Simulation summary

With revTPSS, we obtain for Cs2CaS2 (Ibam) a calculated band gap E_g of 2.8 eV.

With vdW-DF-cx, we obtain for dititanium carbide (Ti2C) (Cmcm) (remark: doubtful: it includes the strain energy of another functional's geometry) a ΔH_f of -0.7 eV/atom.

Calculations on PdAl (R-3m) with LAK yield a density of states within about 0.4 eV of the Fermi energy of 0.308 states/eV per atom.

With r²SCAN, we obtain for LiCuGa2Se2S2 (C2) (+1.2% biaxial strain in the (010) plane) a strain energy E_s of 1.308 meV atom⁻¹ and a direction-averaged in-plane stress σ_ip (positive for tension) of 0.826 GPa.

With HSE06, we obtain for Li2GeSe3 (Imm2) (+1% biaxial strain in the (001) plane) a lowest zone-center optical phonon frequency (negative if imaginary) of 55.44 1/cm.

Calculations on BaSiSe3 (C2/m) with HISS yield a calculated band gap E_g of 3.5 eV.

As measured, TaRu (P4/mmm) has a volume of 15.37 Å³/atom (diffraction). Calculations on TaRu (Pnma) with GGA-PBEsol yield an average volume per atom of 16 Å^3/atom.

Measurements on SnSe2 (phase not stated) at ambient pressure find a band gap of 1.0 eV (single crystal, indirect, forbidden transitions, optical absorption). With TPSSh, we obtain for tin diselenide (SnSe2) (R-3m) (at 3 GPa) a calculated band gap E_g of 0.5 eV.